First-principles data

Within r²SCAN, triclinic V3Se4 (No. 2) ([001] axis strained uniaxially by -1.5%) (remark: doubtful: it relaxed to a cell whose proportions differ from the given one's by over 8%) is found to have a largest spin moment on one atom of 2.369 μB, an energy relative to the unstrained cell of 1.804 meV/atom and a uniaxial stress, positive in tension of -1.831 GPa.

Within HSE06, MnCN2 (P-6m2) is found to have a largest spin moment on one atom of 4.507 μB.

orthorhombic NiSbO2 (No. 20) (↑↓↑↓ spin stacking of (100) planes) was studied in HSE06, where its largest spin moment on one atom equals 0.984 μB.

trigonal MnN2S2 (No. 164) was studied in PBEsol, where its largest spin moment on one atom equals 2.868 μB.

In the lab, Bi2MnSr (I4/mmm) at ambient pressure shows an ordered moment of 3.75 μB (single crystal, for Mn, 10 K, single-crystal neutron diffraction). Within r2SCANh, tetragonal Bi2MnSr (No. 119) (under 3 GPa pressure) is found to have a largest spin moment on one atom of 4.389 μB.

hexagonal CmCl3 (No. 176) (sheared by +3.6% between the [11-20] and [1-100] axes) was studied in r2SCANh, where its largest spin moment on one atom equals 6.558 μB.

Within vdW-DF-C09, triclinic FeGe2F6 (No. 2) (under biaxial strain of -2% in the (001) plane) is found to have a largest spin moment on one atom of 3.646 μB.

Within HSE06, orthorhombic TaTiO4 (No. 30) is found to have a largest spin moment on one atom of 0.878 μB.

Within r2SCAN0, ZnCuMo2O8 (P-1) is found to have a largest spin moment on one atom of 0.782 μB.

tetragonal MnLi2Cl4 (No. 121) (under biaxial strain of +0.8% in the (001) plane) was studied in WC, where its largest spin moment on one atom equals 4.282 μB.

As measured, VCrO4 (Cmcm) at ambient pressure has an ordered moment of 2.1 μB (powder, for Cr, 4.2 K, low-resolution neutron diffraction). Within EV93, α-MnMoO4-type VCrO4 (under 1.5 GPa pressure) is found to have a largest spin moment on one atom of 2.725 μB.

rhombohedral TiMnCl6 (No. 148) was studied in HSE06, where its largest spin moment on one atom equals 4.573 μB.

Ba4NiSbO8 (Cmmm) was studied in HSE06, where its largest spin moment on one atom equals 1.122 μB.

monoclinic U2N3I3 (No. 6) was studied in HSE06, where its largest spin moment on one atom equals 0.544 μB.

CrGaB2O6 (R-3) was studied in HSE06, where its largest spin moment on one atom equals 2.880 μB.

Within PBEsol, monoclinic NiAgI4 (No. 5) (sheared by +3% between the [010] and [100] axes) is found to have a largest spin moment on one atom of 1.113 μB, an energy relative to the unstrained cell of 0.565 meV/atom and a shear stress of 0.203 GPa.

Within AK13, rhombohedral FeSrSb2O6 (No. 146) (in the CaFeSb2O6 lattice) is found to have a largest spin moment on one atom of 3.695 μB.

Within HSE06, rhombohedral VNiLa2O6 (No. 148) (under 3 GPa pressure) is found to have a largest spin moment on one atom of 1.694 μB.

When unstrained TaFePb2O6 (alloy, R3m) is measured, the ordered moment is 3.08 μB (for Fe, 10 K, neutron powder diffraction). Within LDA+U, orthorhombic TaFePb2O6 (No. 25) ([001] axis strained uniaxially by +2%) (remark: not the ground state) is found to have a largest spin moment on one atom of 4.156 μB.

Within revM06, hexagonal Na3Eu3Sb2Bi (No. 189) is found to have a largest spin moment on one atom of 6.837 μB.

cubic VHfF6 (No. 225) was studied in HSE06, where its largest spin moment on one atom equals 2.716 μB.

Within LDA, tetragonal TiOF (No. 92) (in the VOF lattice) is found to have a largest spin moment on one atom of 1.051 μB.

Rb2MnBr4 (I4/mmm) was studied in LDA (remark: not the ground state), where its largest spin moment on one atom equals 4.285 μB.

Within r²SCAN, orthorhombic WUB4 (No. 65) (under biaxial strain of +2% in the (001) plane) (remark: doubtful) is found to have a largest spin moment on one atom of 1.847 μB, an energy relative to the unstrained cell of 12.03 meV/atom and a mean in-plane stress, positive in tension of 9.033 GPa.

trigonal MnSrTeO6 (No. 149) was studied in PBEsol+SOC, where its largest spin moment on one atom equals 2.655 μB and its largest orbital moment on one atom, in size equals 0.023 μB.

trigonal MnZnF6 (No. 149) was studied in HSE06, where its largest spin moment on one atom equals 2.887 μB.

Within SOGGA11, rhombohedral C6H18Cr2N12 (No. 148) ([1-100] axis strained uniaxially by +1.6%) is found to have a largest spin moment on one atom of 2.881 μB.

BaPuO3 (Pm-3m) was studied in PBEsol+SOC, where its largest spin moment on one atom equals 3.697 μB and its largest orbital moment on one atom, in size equals 1.952 μB.

Within r²SCAN, La6Mn2InGaS14 (P3) (spins alternating (0001) planes) is found to have a largest spin moment on one atom of 4.366 μB and an energy relative to the ferromagnetic start of -80.86 meV per Mn atom.

Within r2SCAN+rVV10, cubic perovskite NiTlF3 (No. 221) is found to have a largest spin moment on one atom of 1.740 μB.

Experiment gives BaMnSb2 (I4/mmm) an ordered moment of 3.95 μB (for Mn, at 4 K, by neutron diffraction, on a single crystal). Within LDA, BaMnSb2 (P4/nmm) (on the lattice of SrMnSb2) is found to have a largest spin moment on one atom of 3.204 μB.

CrSeBr (C2/m) was studied in HLE17, where its largest spin moment on one atom equals 3.573 μB.